{"formula": "KO3At", "sg": "R3c, rhombohedral", "xc": "optB88-vdW", "remark": "doubtful: it includes the strain energy of another functional's geometry", "ΔE_f [eV/atom]": -1.23}
{"formula": "double half-Heusler Ti2Ni2InSb", "xc": "PET-OMat-S (machine-learned potential)", "ΔE_f [eV/atom]": -0.46}
{"formula": "LiCuGa2S4", "sg": "I-42m, tetragonal", "xc": "DFT (LDA)", "ΔE_f [eV/atom]": -0.89}
{"formula": "Ti7In", "sg": "Fm-3m", "xc": "DFT-HSE06", "remark": "doubtful: it includes the strain energy of another functional's geometry", "ΔE_f [eV/atom]": 0.02}
{"formula": "TaAlSn", "sg": "Imma, orthorhombic", "xc": "r2SCAN-L", "ΔE_f [eV/atom]": 0.09}
{"formula": "cubic spinel zinc orthogermanate", "sg": "Fd-3m, cubic", "xc": "DFT-PBEsol", "ΔE_f [eV/atom]": -1.59}
{"formula": "Mn2FeCoNi8", "sg": "Fmmm, orthorhombic", "xc": "DFT-r2SCAN", "remark": "not the ground state", "ΔE_f [eV/atom]": -0.09}
{"formula": "LaScInN3", "sg": "Imm2", "xc": "DFT (LDA)", "remark": "doubtful: it includes the strain energy of another functional's geometry", "ΔE_f [eV/atom]": -1.16}
{"formula": "YLa", "sg": "P-3m1, trigonal", "xc": "r2SCAN+SOC", "ΔE_f [eV/atom]": 0.02}
{"formula": "Mg4CoNiO6", "sg": "C2/m, monoclinic", "xc": "DFT (LDA)", "remark": "doubtful: it includes the strain energy of another functional's geometry", "ΔE_f [eV/atom]": -2.35}
{"formula": "Rb2KPdCl6", "sg": "I4/m, tetragonal", "xc": "DFT-r2SCAN", "ΔE_f [eV/atom]": -1.58}
{"formula": "HfMo2VC4", "sg": "I4/mmm", "xc": "TM", "remark": "doubtful: it includes the strain energy of another functional's geometry", "ΔE_f [eV/atom]": -0.34}
{"formula": "SrAl5", "sg": "F-43m, cubic", "xc": "PET-OMAD-S (machine-learned potential)", "ΔE_f [eV/atom]": -0.02}
{"formula": "Hf4ZnAlO2", "sg": "P-6m2, hexagonal", "xc": "SCAN+rVV10", "remark": "doubtful: it includes the strain energy of another functional's geometry", "ΔE_f [eV/atom]": -1.38}
{"formula": "Sr2Al3Ge", "sg": "P-6m2, hexagonal", "xc": "revTPSS", "remark": "doubtful: it includes the strain energy of another functional's geometry", "ΔE_f [eV/atom]": -0.33}
{"formula": "FeCo4Pd", "sg": "P3m1, trigonal", "xc": "DFT-r2SCAN", "ΔE_f [eV/atom]": 0.07}
{"formula": "Hg3SbAs2P3", "sg": "P31m", "xc": "DFT (LDA)", "remark": "doubtful: it includes the strain energy of another functional's geometry", "ΔE_f [eV/atom]": 0.17}
{"formula": "VMo", "sg": "Pm-3m, cubic", "xc": "DFT (LDA)", "ΔE_f [eV/atom]": -0.14}
{"formula": "NbCo2Cu", "sg": "Fm-3m", "xc": "LAK", "remark": "doubtful: a missing or small moment may come from starting with too little spin, or none", "ΔE_f [eV/atom]": 0.19}
{"formula": "AgCuCl6", "sg": "P312, trigonal", "xc": "DFT-r2SCAN", "ΔE_f [eV/atom]": -0.33}
{"formula": "ScAlTa2O8", "sg": "Cmmm, orthorhombic", "xc": "DFT-HSE06", "ΔE_f [eV/atom]": -3.14}
{"formula": "ordered Ta0.75Nb0.25Pd2", "sg": "C2/m, monoclinic", "xc": "DFT-r2SCAN", "ΔE_f [eV/atom]": -0.46}
{"formula": "Mg2CdZnTe4", "sg": "Pmm2, orthorhombic", "xc": "vdW-DF3-opt1", "ΔE_f [eV/atom]": -0.62}
{"formula": "Cs2AlGaF8", "sg": "I4/mmm, tetragonal", "xc": "DFT-r2SCAN", "ΔE_f [eV/atom]": -3.34}
{"formula": "CaPdCu4", "sg": "F-43m", "xc": "rSCAN", "remark": "doubtful: it includes the strain energy of another functional's geometry", "ΔE_f [eV/atom]": -0.20}
{"formula": "ordered Cd0.2Zn0.8Te", "sg": "Imm2, orthorhombic", "xc": "SG4", "ΔE_f [eV/atom]": -0.34}
{"formula": "Mn5Cu", "sg": "Cmmm", "xc": "DFT-PBEsol", "remark": "doubtful", "ΔE_f [eV/atom]": 0.10}
{"formula": "Hf2RhAu3", "sg": "P4mm, tetragonal", "xc": "TM", "ΔE_f [eV/atom]": -0.65}
{"formula": "PdSn2", "sg": "Fm-3m, cubic", "xc": "MACE-MPA-0 (machine-learned potential)", "ΔE_f [eV/atom]": -0.39, "experimental value": "PdSn2 (I41/acd): formation enthalpy = -150 kJ/mol (at 300 K, by direct drop calorimetry)"}
{"formula": "CGe4Si", "sg": "P3m1", "xc": "MACE-MPA-0 (machine-learned potential)", "ΔE_f [eV/atom]": 0.38}
{"formula": "LaYSe3", "sg": "Pnma, orthorhombic", "xc": "DFT-r2SCAN", "ΔE_f [eV/atom]": -2.27}
{"formula": "MgGa2Te4", "sg": "P-42m, tetragonal", "xc": "DFT (LDA)", "ΔE_f [eV/atom]": -0.41}